First-principles data

1. NiAs-type ScTe, (11-20) biaxial strain, ε = -2%: HISS cell volume per atom 24.9 Å^3/atom
2. CuAl (space group Pm): hybrid DFT (HSE06) cell volume per atom 13.6 Å^3/atom; vs lab value: CuAl (C2/m): volume = 14.03 Å³/atom (diffraction)
3. AuAg2In (space group I4/mmm): r2SCAN+D3(BJ)-ATM cell volume per atom 18.1 Å^3/atom
4. low quartz (SiO2), (0001) biaxial strain, ε = +1%: Vashishta (force field) cell volume per atom 12.8 Å^3/atom; vs lab value: unstrained SiO2 (P3121): volume = 12.58 Å³/atom (diffraction)
5. c-BP: WC cell volume per atom 11.6 Å^3/atom; vs lab value: volume = 11.77 Å³/atom (diffraction)
6. MnCo4InGa2 (space group Pmmm): DFT (r2SCAN) (remark: doubtful) cell volume per atom 12.6 Å^3/atom
7. La2Zn2Al4SiGe (space group Amm2): hybrid DFT (HSE06) cell volume per atom 19.8 Å^3/atom
8. ScCuPb (space group F-43m): DFT (r2SCAN) cell volume per atom 20.8 Å^3/atom
9. V6MoW3 (space group Amm2): DFT (r2SCAN) cell volume per atom 14.2 Å^3/atom
10. CaHN (space group I4mm): PET-OMAD-S (machine-learned potential) cell volume per atom 11.4 Å^3/atom
11. In4P2AsSb (space group R3m): GFN1-xTB (tight binding) cell volume per atom 28.6 Å^3/atom
12. CaAc2O4 (space group I4/mmm): MACE-MPA-0 (machine-learned potential) cell volume per atom 17.3 Å^3/atom
13. MgCdZnTe2Se (space group C2): PET-OMat-S+D3(BJ) (machine-learned potential) cell volume per atom 29.7 Å^3/atom
14. V2Pd (space group P4/nmm), at 2 GPa: MS-B86bl cell volume per atom 13.7 Å^3/atom
15. YPdGa2 (space group R-3m): WC cell volume per atom 18.9 Å^3/atom
16. V3Te4 (space group P63/m): vdW-DF3-opt2 cell volume per atom 22.9 Å^3/atom; vs lab value: V3Te4 (C2/m): volume = 22.29 Å³/atom (diffraction)